Calculated properties

crystal, symmetry, system, method, remark, result, experiment
tetragonal GeO2, -, "Ga atom occupying a Ge lattice site, 1 in 8", MACE-MPA-0+D3(BJ) (machine-learned potential), -, substitution energy E_sub 0.70 eV, -
rhombohedral NaYAsBr(11-20) surface, R3m, 4.1 Å film, HSE06@PBE, -, theoretical lowest direct bandgap 2.217 eV, -
monoclinic Ti4SSe7, Pm, "As atom occupying a Se lattice site (site 7 of 7), 1 in 28", PET-OMat-S (machine-learned potential), doubtful: it includes the strain energy of another functional's geometry, substitution energy E_sub 0.91 eV, -
monoclinic SrCu2N2(110) surface, P2/m, 10.0 Å film, DFT-r2SCAN, -, γ_surf 0.17 J m-2, -
BiSb3Te6, -, two-dimensional structure, PBE+D3(BJ), -, ionization potential (IP) 4.24 eV, -
tetragonal Pt6ZnAl, P4/mmm, -, DFT-PBE, -, theoretical band gap 0.00 eV, -
C49 HfSi2(001) surface, Cmcm, 9.1 Å film, DFT-PBEsol, -, work function 4.40 eV, HfSi2 (Cmcm): work function 4.51 eV (298 K)
monoclinic W2MoS3Se3, Cm, "two-dimensional structure, 1 layer", PBE+D3(BJ), -, cleavage energy Ecl 0.56 J m-2, -
spinel CdAl2S4, Fd-3m, -, vdW-DF-cx, -, theoretical maximum gap around the Fermi energy 2.546 eV; theoretical HOMO-LUMO energy gap ΔEHL 2.546 eV, "CdAl2S4 (I-4): band gap 3.82 eV (single crystal, 295 K, transmittance and reflectance)"
Co2Ni2Cu, R-3m, -, MACE-MPA-0 (machine-learned potential), -, Voigt–Reuss–Hill shear modulus 92.76 GPa; VRH-averaged elastic modulus E 240.8 GPa; C11 352.9 GPa; C12 144.8 GPa; C13 104.2 GPa; C33 377.0 GPa, -
trigonal Cd2HgZnTe4, P3m1, "Bi atom occupying a Te lattice site (next to 3 Hg and 1 Zn), 1 in 16", DFT-r2SCAN, "doubtful: the moment doesn't fit the electron count, so bands are partly filled on this k-mesh", total spin moment per cell 0.566 Bohr magnetons; maximum atom-resolved spin moment 0.127 Bohr magnetons, -
VNbSe4, P21/c, "(001) surface, 11.5 Å film", DFT-HSE06, -, magnetization M 0.33 μB/atom, -
Pb5S3SeTe, R3m, "(11-20) surface, 4.3 Å film", DFT-PBEsol, -, mean nearest-neighbour distance 2.752 Å; extent of the slab's atomic coordinates along the surface normal 2.465 Å; minimum interatomic distance 2.688 Å, -
SnGeSeTe, R3m, -, r2SCAN+rVV10, doubtful: the gap is so narrow that the bands may be inverted, average electron effective mass 0.19 m₀, -
cubic HfCoSi(110) surface, F-43m, 8.2 Å film, r2SCAN+rVV10, -, magnetization M 0.00 μB/atom, -
Pb3Cd2SeTe4, R-3m, "(11-20) surface, 6.6 Å film", DFT-PBEsol, -, ionization potential (IP) 4.64 eV, -
orthorhombic GeS, Pnma, "sheet, 2 layers", PBE0@PBE, -, ionization potential (IP) 5.49 eV, "GeS (orthorhombic layered, Pnma): ionisation energy 5.74 eV (XPS)"
wurtzite CdSe(10-10) surface, P63mc, 11.2 Å film, PBE+D4, -, ionization potential (IP) 5.66 eV, CdSe (P63mc): ionisation energy 6.62 eV (photoemission)
Hf2S, P63/mmc, -, WC, -, electronic DOS in a window of about ±0.4 eV centered on the Fermi energy 0.433 states/eV per atom, -
monoclinic TaW7N8, Pm, "neutral W vacancy (site 1 of 7), 32-atom cell", r2SCAN+D3(BJ)-ATM+SOC, -, electronic DOS in a window of about ±0.4 eV centered on the Fermi energy 0.362 states/eV per atom, -
hexagonal In2SeS, P-6m2, "Sb atom occupying a Se lattice site, 1 in 8", PET-OMat-S+D3(BJ) (machine-learned potential), -, substitution energy E_sub 1.94 eV, -
rhombohedral BiCrO3, R32, "neutral O vacancy (2-fold site), 30-atom cell", DFT-PBE, -, mean outward NN displacement Δr around the defect 0.241 Å; largest displacement of a host atom 0.260 Å, -
K2TaNbO6, Amm2, "neutral O vacancy (site 3 of 5), 30-atom cell", DFT-r2SCAN, "doubtful: the moment doesn't fit the electron count, so bands are partly filled on this k-mesh", total spin moment per cell 1.259 Bohr magnetons; maximum atom-resolved spin moment 0.205 Bohr magnetons, -
orthorhombic PtPdSi2, Pmc21, -, PET-MAD-S 1.6 (machine-learned potential), -, Voigt–Reuss–Hill shear modulus 68.26 GPa; VRH-averaged elastic modulus E 179.3 GPa, -